Calculations on InGaBi2 (No. 12) with SOGGA (remark: doubtful: it includes the strain energy of another functional's geometry) yield a formation enthalpy of 0.1 eV per atom.
With HSE06, we obtain for Cs2Sr2PAs (No. 99) a V/N of 40 Å³ per atom.
With PBEsol, we obtain for Mn23C6 (No. 225) (pressure: 1.5 GPa) (remark: doubtful: the cells may be in different spin or electronic states, so their differences needn't come from the stated change) a spin polarisation in the vicinity of the Fermi level of 6.62 % and a largest atomic spin magnetic moment of 1.763 μB.
With M06-HF, we obtain for Sr2AgAuO4 (C2/m) a calculated band gap of 8.8 eV.
With PBEsol, we obtain for Be4FeGe (No. 216) (with the lattice vectors of Be4FeSi) an isotropic shear modulus μ (Hill approximation) of 127.8 GPa, a Hill-averaged Young's modulus of 317.1 GPa, an elastic stiffness constant C11 of 430.2 GPa, an elastic stiffness constant C12 of 90.73 GPa, an elastic stiffness constant C44 of 105.5 GPa and a ν (Hill average) of 0.241.
In the lab, CS2 (Cmce) shows a highest zone-centre phonon of 1530 cm⁻¹ (ATR infrared). With PET-OMat-S+D3(BJ) (machine-learned potential), we obtain for CS2 (No. 62) (remark: without LO-TO splitting) a highest phonon wavenumber at q = 0 (without LO–TO splitting) of 1547 cm⁻¹.
In the lab, SrSnO3 (Pnma) at ambient pressure shows a volume of 13.13 Å³/atom (diffraction). With WC, we obtain for SrSnO3 (No. 74) (pressure: 10 GPa) a V/N of 13 Å³ per atom.
Calculations on C18H12N2S2 (No. 5) with HSEsol yield a calculated band gap of 3.8 eV.
Calculations on 3R-MoS2 (+2.25% shear, axes [11-20] and [0001]) with TASK yield a calculated lowest direct bandgap of 2.014 eV.
With r2SCAN, we obtain for HfTaNb2S8 (C2/m) (+2% biaxial strain in the (100) plane) a density of electronic states g(E) within roughly 0.4 eV on either side of the Fermi level of 0.399 states/eV per atom.
With r2SCAN, we obtain for ZrPo (No. 194) a lowest optical phonon frequency at Γ (imaginary shown as negative) of 75.97 cm⁻¹.
With PBEsol, we obtain for RbLiCuAs (P21/m) a calculated lowest direct bandgap of 0.777 eV.
With LDA, we obtain for Zr3CN2 (No. 164) (remark: doubtful: it includes the strain energy of another functional's geometry) an energy per atom referenced to the P-6m2 atomic arrangement of -0.391 meV per atom.
Calculations on SrP2PtO6 (No. 148) (with the lattice vectors of SrB2PtO6) with LDA yield a calculated band gap of 1.8 eV.
Calculations on IrAg7 (No. 225) (pressure: 6 GPa) with optB86b-vdW yield a density of electronic states g(E) within roughly 0.2 eV on either side of the Fermi level of 0.401 states/eV per atom.
With SevenNet-0 (machine-learned potential), we obtain for CaLaCo4As4 (No. 123) (remark: without LO-TO splitting) a highest phonon wavenumber at q = 0 (without LO–TO splitting) of 281 cm⁻¹.
With SevenNet-l3i5 (machine-learned potential), we obtain for SrLa2HfO6 (R-3) a V/N of 16 Å³ per atom.
Calculations on Fe4IrGa5 (No. 123) with MS-B86bl yield a density of electronic states g(E) within roughly 0.2 eV on either side of the Fermi level of 0.653 states/eV per atom, a spin polarisation in the vicinity of the Fermi level of -54.26 % and a largest atomic spin magnetic moment of 1.073 μB.
With HSE06, we obtain for K2NiF4-type La2CoO4 (remark: doubtful: it includes the strain energy of another functional's geometry) a formation enthalpy of -2.9 eV per atom.
Calculations on La3Ru2Zn4 (C2/m) with PET-OMat-S (machine-learned potential) yield a V/N of 22 Å³ per atom.
In the lab, GaAs (F-43m) shows a volume of 22.59 Å³/atom (diffraction). With PET-MAD-S 1.6 (machine-learned potential), we obtain for GaAs (Cmcm) (remark: doubtful) a V/N of 19 Å³ per atom.
In experiments on Ca3WO6 (P21/c) at ambient pressure, the volume is 12.91 Å³/atom (diffraction). Calculations on Ca3WO6 (No. 225) (pressure: 3 GPa) with PBEsol yield a V/N of 13 Å³ per atom.
Calculations on C6H14N4O6 (No. 14) (+3% (100) biaxial strain) with r²SCAN+D3(BJ) yield a calculated lowest direct bandgap of 3.569 eV.
With PBEsol, we obtain for RbInS2 (No. 166) a formation enthalpy of -0.9 eV per atom.